Calculated properties

| Formula | Symmetry | System | Method | Remark | Result | measured |
|---|---|---|---|---|---|---|
| ordered LaIn0.5Ga1.5Al2 | Amm2, no. 38 | - | HSE12s | - | DOS within ~0.2 eV of EF 0.452 states/eV per atom | - |
| NiPt2Te6 | R-3, no. 148 | - | PET-OMAD-S (machine-learned potential) | - | mean atomic volume 23.5 Å³ per atom | - |
| Rb2CaCd2Te4 | C2/m, no. 12 | - | PBEsol | - | mean atomic volume 35.0 Å³ per atom | - |
| ordered Mg1.5Cd0.5Cu | P4/mmm, no. 123 | - | r2SCAN | - | DOS within ~0.2 eV of EF 0.271 states/eV per atom; ħω_p (directional average) 8.249 eV; ωp (basal plane) 8.232 eV; c-axis Drude plasma frequency 8.285 eV; direction-averaged ρλ 9.381 10⁻¹⁶ Ω m²; bulk resistivity × MFP, basal plane 9.427 10⁻¹⁶ Ω m² | - |
| LaSc2Al3 | P4/mmm | - | r²SCAN+SOC | doubtful: it includes the strain energy of another functional's geometry | formation energy from the elements -0.45 eV per atom | - |
| HfZr2O6 | Cm, no. 8 | - | r2SCAN | - | effective mass of electrons 1.18 m_0 | - |
| CaAu2InS4 | I-42m, no. 121 | - | HSEsol | - | calculated bandgap 0.00 eV | - |
| β-cristobalite silica | I-42d, no. 122 | - | Tersoff (force field) | without LO-TO splitting | highest optical phonon frequency at Γ 1230 cm^-1 | SiO2 (rutile (stishovite), P42/mnm): highest zone-centre phonon = 967 cm⁻¹ (Raman scattering) |
| GaAl4N2As3 | R3m, no. 160 | - | r2SCAN | - | formation energy from the elements -0.50 eV per atom | - |
| SrPdCu4 | P-6m2, no. 187 | - | PET-OMat-S (machine-learned potential) | - | mean atomic volume 16.7 Å³ per atom | - |
| BaSrTiNbO6 | F-43m | on the lattice of BaSrZrNbO6 | PBEsol+DMFT | - | largest paramagnetic-state d-shell local moment at long times 0.252 μ_B; maximum instantaneous local moment of a d shell 1.418 μ_B; ratio of the quasiparticle effective mass to the band mass 1.373 | - |
| CaGa3Al | I4mm, no. 107 | 2 GPa | AM05 | - | DOS within ~0.2 eV of EF 0.183 states/eV per atom | - |
| ordered In0.25Al0.25Ga0.5Te0.25Se0.75 | Cm, no. 8 | - | LDA | - | mean atomic volume 26.1 Å³ per atom | - |
| wurtzite-stannite MgCu2SiS4 | - | biaxially strained by -2.4% in the (010) plane | PBEsol | - | energy relative to the unstrained structure 8.606 meV/atom; average of the two in-plane principal stresses (tension taken as positive) -3.091 GPa | - |
| Cs2AcLaTeS3 | Pm, no. 6 | fixed Cs2AcLaSeS3 cell | PBEsol | - | static dielectric constant 12.8 | - |
| Sr2YAgSe4 | P2/m, no. 10 | 2 GPa | PBEsol | - | mean atomic volume 25.4 Å³ per atom | - |